{"formula": "spinel MgRh₂O₄", "xc": "B3LYP", "calculated band gap [eV]": 3.44}
{"formula": "Ga4P2AsSb", "sg": "Pmm2", "xc": "SevenNet-l3i5 (machine-learned potential)", "B_0 [GPa]": 61}
{"formula": "In₅N₃As₂", "sg": "I4̄m2", "xc": "PET-OMat-S (machine-learned potential)", "cell volume per atom [Å^3/atom]": 20.8}
{"formula": "β-quartz silicon(IV) oxide", "case": "+1% [0001] uniaxial strain, lateral dimensions fixed", "xc": "DFT (PBE)", "remark": "doubtful", "hole conductivity effective mass (directional harmonic mean) [mₑ]": 2.736}
{"formula": "Mn₅Ga₃Pb₂", "sg": "Cmcm", "xc": "DFT (PBE)", "cell volume per atom [Å^3/atom]": 17.0}
{"formula": "HfW₂CN₂", "sg": "P3m1", "xc": "DFT (LDA)", "density of states within about 0.2 eV of the Fermi energy [states/eV per atom]": 0.438}
{"formula": "MgY₂O₄", "sg": "I4/mmm", "xc": "hybrid DFT (HSE06)", "calculated E_g^dir [eV]": 4.721}
{"formula": "CdHg₂Te₃", "sg": "P3m1", "xc": "DFT (PBE)", "remark": "doubtful", "elastic modulus C13 [GPa]": 23.04, "elastic modulus C33 [GPa]": 56.73}
{"formula": "InGaSb₂", "sg": "Cm", "case": "Cm-type order, 56% pairs of dissimilar atoms", "xc": "PET-OMat-S (machine-learned potential)", "ΔE_f [eV atom⁻¹]": -0.12}
{"formula": "bcc cobalt metal", "xc": "DFT (PBE)", "density of states within about 0.2 eV of the Fermi energy [states/eV per atom]": 1.424, "mean magnitude of the group velocity on the Fermi surface [10⁵ m/s]": 3.333, "spin polarisation of the electronic states near the Fermi level [%]": -79.64, "highest spin moment of any atom [μB]": 1.774, "lab value": "Co (Im-3m): ordered moment 1.7 μB (film, for Co)"}
{"formula": "CoNi", "sg": "P4/nmm", "xc": "revTPSS", "remark": "doubtful: it includes the strain energy of another functional's geometry", "ΔE_f [eV atom⁻¹]": 0.00}
{"formula": "HfZrSn₂O₈", "sg": "I4̄", "xc": "DFT (LDA)", "effective mass of electrons [mₑ]": 0.43}